Computed values

| Crystal | Symmetry | System | Theory | Width of each of Ce³⁺'s two emission bands at 300 K [meV] |
|---|---|---|---|---|
| CaSiN2 | P212121 | - | a calculation of Ce³⁺'s light (PBEsol ΔSCF and a learned potential's force constants) | 221 |
| Al7Gd4Ca2Si3O23N | C2 | site: Gd1 | a calculation of Ce³⁺'s light (r2SCAN+U ΔSCF and a learned potential's force constants) | 289 |